Crystal, Symmetry, System, Method, Remark, Result, observed
TiAs, P6_3/mmc, -, DFT (PBE), -, lattice parameter a 3.651 Å; unit-cell parameter c 12.10 Å; calculated density 5.841 g/cm^3; average nearest-neighbor distance 2.568 Å; shortest interatomic distance involving Ti 2.541 Å, "a = 3.64, c = 12.06 Å (powder)"
NbW, Cmmm, -, PW91, -, electronic DOS g(EF) 0.599 states/eV per atom; mean Fermi velocity ⟨vF⟩ 7.882 10⁵ m/s, -
ordered InGa0.5Al0.5O3, R3, "+4.5% biaxial strain in the (10-10) plane, other dimensions held", SevenNet-0+D3(BJ) (machine-learned potential), -, strain-induced change in total energy 49.29 meV atom⁻¹; average of the two in-plane principal stresses (tension taken as positive) 14.14 GPa, -
AlNbC2, P63mc, -, DFT (PBEsol), -, computed Eg 0.26 eV, -
Au2PbPAs, Amm2, -, DFT (PBEsol), -, computed Eg 0.00 eV, -
IrPtNi6Si8, Pm, -1.2% biaxial strain in the (001) plane, GFN1-xTB (tight binding), doubtful: it relaxed to a cell whose proportions differ from the given one's by over 8%, strain-induced change in total energy 1.837 meV atom⁻¹; average of the two in-plane principal stresses (tension taken as positive) -1.489 GPa, -
MnSi2, I4/mmm, -, DFT-LDA, -, Young's modulus (Voigt–Reuss–Hill average) 333.2 GPa; Poisson's ratio (Hill) 0.234; vL (polycrystal) 8.423 km/s; transverse wave speed cT in a polycrystalline solid 4.965 km/s; Debye temperature from elastic wave velocities 731.5 K, -
FeCo3, Pmm2, "-3% biaxial strain in the (010) plane, other dimensions held", EAM (force field), -, strain-induced change in total energy 27.96 meV atom⁻¹; average of the two in-plane principal stresses (tension taken as positive) -14.78 GPa, -
SbPbS2, P6_3/mmc, -, PBE+SOC, doubtful: it includes the strain energy of another functional's geometry, ΔEf -0.03 eV/atom, -
Sr3NbTi2O9, P4/mmm, -, DFT (PBE), -, lattice parameter a 3.987 Å; unit-cell parameter c 11.96 Å; calculated density 5.202 g/cm^3; average nearest-neighbor distance 2.135 Å, -
WTaSeTe3, P3m1, -, vdW-DF2, -, average volume per atom 29.4 Å3/atom, -
ordered Mg0.2Zn0.8S, R3m, -1.5% biaxial strain in the (0001) plane, PBE+D3, -, electron band mass 0.19 m0, -
FeSi, P6_3/mmc, -, RPBE, -, average volume per atom 16.0 Å3/atom, -
ordered Cd0.6Mg0.4Se0.8Te0.2, Cm, -, PET-OMat-S (machine-learned potential), -, Hill shear modulus 15.11 GPa; Young's modulus (Voigt–Reuss–Hill average) 40.49 GPa; Poisson's ratio (Hill) 0.340; vL (polycrystal) 3.684 km/s; transverse wave speed cT in a polycrystalline solid 1.813 km/s; Debye temperature from elastic wave velocities 195.1 K, -
Mg2TiSiO6, R3, -2.4% uniaxial strain along [0001], MACE-MPA-0 (machine-learned potential), -, average volume per atom 9.6 Å3/atom, -
InNiO3, P4mm, -, r2SCAN meta-GGA, not the ground state, magnetization M 0.19 μB per atom, -